crystal  space group  system  method  result  experimental value
Ir2PtNiSi4  No. 6  Ga-for-Si substitution (GaSi) (site 4 of 4), 25% Ga  DFT (PBE)  unit cell dimension a 5.505 Å; unit-cell parameter b 3.420 Å; lattice constant c 6.201 Å; average distance from the dopant site to its 8 nearest neighbors 2.600 Å; change in average atomic volume 2.535 %  -
Sr2MgH6  -  (10-10) film, about 9 Å thick (on the ordered crystal's own axes)  DFT (PBEsol)  unit cell dimension a 4.149 Å; unit-cell parameter b 5.412 Å; separation of the outermost nuclei along the surface normal 8.063 Å  -
alpha-ZnP2  -  -  DFT (PBEsol)  unit cell dimension a 5.027 Å; lattice constant c 18.37 Å; density 3.644 g/cm^3; average nearest-neighbor distance ⟨d_NN⟩ 2.226 Å; closest atom–atom distance 2.172 Å  a = 5.08, c = 18.59 Å (diffraction), density 3.51 g/cm³ (tetragonal)
GeSiO4  No. 65  Bi-for-Ge substitution (BiGe), 1 in 4  DFT (PBEsol)  unit cell dimension a 6.165 Å; unit-cell parameter b 6.330 Å; lattice constant c 2.868 Å; average distance from the dopant site to its 6 nearest neighbors 2.121 Å; change in average atomic volume 8.149 %  -